First-principles data

CsCuWTe4 (I-4) by r²SCAN => volume 35.9 Å³/atom
Al2Te3 (1 1 0) surface (Cc) by r2SCAN+rVV10 (remark: may be polar) => surface energy 0.57 J/m2
ordered Ga0.5Al0.5N (Pmc21) by a search for hops corrected in HSE06 (with a learned potential, which alone relaxed some or all structures) => migration barrier for interstitial Cu along the easiest path, by HSE06 0.67 eV
Zr2NiAl3 (R-3m) by r²SCAN => bulk modulus 131 GPa
TaS2Cl2 (Fddd) by r²SCAN => shear modulus 22 GPa, Young's modulus 53 GPa
CaPd2As2 (Pccn) by r²SCAN => calculated band gap 0.00 eV; vs experimental value: CaPd2As2 (I4/mmm): band gap 0 eV (a metal, no gap)
HgZr4N3 (P63/mmc) by PBEsol => volume 14.3 Å³/atom
Mg5VO6 (1 0 -1) surface (C2/m) by r2SCAN+U => surface energy 1.14 J/m2
VW4Ge2Si (I4/mcm) by PBEsol => bulk modulus 262 GPa
LaSc2O4 (Cmcm), (100) surface by r²SCAN => work function 2.57 eV
GdYBi16As6Te18 (P1) by r2SCAN+rVV10 => density 7.57 g/cm³, cohesive energy 2.97 eV/atom
Ag3BiS3 (R3c) by HSE06 => calculated band gap 1.82 eV
Ge2WO2F6 (Pc), (10-1) surface by r2SCAN+rVV10 (remark: perhaps lowered by a distortion) => surface energy 0.45 J/m2
CsRbBa3IrTa3O13 (Cmcm) by r2SCAN+rVV10 => mean surface energy of the equilibrium shape 0.51 J/m², share of the equilibrium shape on its main form of face 74 %, flatness of the equilibrium shape 5.35, elongation of the equilibrium shape 1, formation energy of a 5 nm particle -2.806 eV per atom
Li3SrMnN3 (R-3) by r²SCAN => largest atomic moment 1.70 μB, magnetisation 0.00 T, lead of parallel spins over the best other order -90 meV per magnetic atom
SnIr3Te5 (P2/m) by r²SCAN => bulk modulus 117 GPa
Y5Ge4 (R3) by r²SCAN => bulk modulus 70 GPa
Ni4Zn2AlGe (0 0 1) surface (Pmmm), spin-paired calculation by r²SCAN => surface energy 1.35 J/m2
YAsO4 (P21/c) by HSE06 => calculated least direct gap 6.14 eV
Ti21W2O48 (P2/m) by r2SCAN+U => net magnetic moment 0.00 μB/atom
AuRhS2 (R-3m) by r2SCAN+rVV10 => volume 18.7 Å³/atom
Al7As5Se3 (Pmc21) by HSE06 => calculated band gap 2.74 eV
wurtzite GaN by r²SCAN => volume 11.4 Å³/atom; vs experimental value: volume 11.52 Å³/atom (diffraction)
Y2Ge2O7 (P41212) by HSE06 => volume 13.1 Å³/atom; vs experimental value: volume 13.01 Å³/atom (295 K, diffraction)